First-principles data

* BaSr3O4 (space group Pm-3m), -1% equibiaxial strain in (001): optB88-vdW strain-induced change in total energy 2.330 meV atom⁻¹, average in-plane stress (σxx + σyy)/2 (tensile > 0) -2.063 GPa
* VNbRh6 (space group P4/mmm): PBEsol+SOC electronic DOS in a window of about ±0.2 eV centered on the Fermi energy 0.557 states/eV per atom
* CaMgAl (space group P-62m): TM (remark: doubtful) electronic DOS in a window of about ±0.2 eV centered on the Fermi energy 0.539 states/eV per atom
* KRbCl2F2 (space group Cmcm): SevenNet-l3i5 (machine-learned potential) polycrystalline transverse sound velocity 1.518 km s⁻¹, Debye temperature from elastic wave velocities 173.4 K
* Ta3Mo5 (space group P-4m2): PET-OMAD-S (machine-learned potential) (remark: without LO-TO splitting) highest phonon wavenumber at q = 0 (without LO–TO splitting) 242 cm^-1
* HfZr2Au (space group P4/mmm): DFT (PBEsol) (remark: without LO-TO splitting) highest phonon wavenumber at q = 0 (without LO–TO splitting) 175 cm^-1
* AuInBi (space group P6_3mc): PET-OMat-S (machine-learned potential) frequency of the lowest Γ-point optical mode (negative values denote imaginary frequencies) 20.10 cm^-1
* BaSr5Si2O10 (space group Fmm2), -2.4% equibiaxial strain in (001): evGW@r²SCAN calculated bandgap 6.2 eV
* zinc-blende ZnO, under uniaxial strain of -2.4% in the [110] direction: hybrid DFT (HSE06) frequency of the lowest Γ-point optical mode (negative values denote imaginary frequencies) 386.4 cm^-1
* ZnAs2 (space group I4122), on the lattice of CdAs2: hybrid DFT (HSE06) calculated minimum direct energy gap 1.052 eV; vs experiment: unstrained ZnAs2 (P21/c): band gap 1.05 eV (a direct gap, at an unstated temperature, from exciton absorption spectra)
* Al2PSb (space group R3m): PET-OMAD-S (machine-learned potential) orientation-averaged phonon thermal conductivity at 300 K 27.92 W/mK, lattice contribution to the thermal conductivity normal to the c axis at 300 K 30.16 W/mK, lattice contribution to the c-axis thermal conductivity at 300 K 23.45 W/mK, mean phonon thermal conductivity κph at 300 K, excluding phonon-isotope scattering 28.35 W/mK
* LaBiO2Br2 (space group P4mm), fixed LaBiO2Cl2 cell: DD-r²SCANH calculated bandgap 3.6 eV